According to LDA, CdMg5Te6 [C2] (-1% uniaxial strain along [010]) has a lattice constant a of 7.223 Å, a lattice constant b of 4.163 Å, a lattice constant c of 20.44 Å, a density of 5.406 g/cm³, a mean distance to the nearest neighbour of 2.861 Å and a shortest distance from Cd to its first shell of neighbours of 2.787 Å. At the PBEsol level, GdLaAg4Sn4 [P4mm] shows a lattice constant a of 4.464 Å, a lattice constant c of 11.76 Å, a density of 8.523 g/cm³, a mean distance to the nearest neighbour of 2.823 Å, a shortest distance from Ag to its first shell of neighbours of 2.596 Å and a longest distance from Ag to its first shell of neighbours of 2.803 Å. At the PBE level, boron monophosphide [R-3m] shows a theoretical smallest direct gap of 2.434 eV. Experiment gives BP (F-43m) a smallest direct gap of 4.25 eV (film, photo- and electroreflectance). At the TPSS level, FePt3Si4 [R3] shows a density of states within about 0.2 eV of the Fermi level of 0.433 states/eV per atom. According to PBEsol, MgCr4O8 [F-43m] (spins ferromagnetic) (remark: doubtful: it includes the strain energy of another functional's geometry) has an energy of formation of -2.11 eV/atom. At the PBE+U level, K5TlV2O7 [Pc] shows a largest spin moment on one atom of 0.990 μB. According to PBE, a nanosheet of TaSbBr (remark: without LO-TO splitting) has a top optical phonon of 216 cm-1. At the HSE06 level, Pb3SnHf2O9 [P4/mmm] shows a theoretical band gap of 3.59 eV.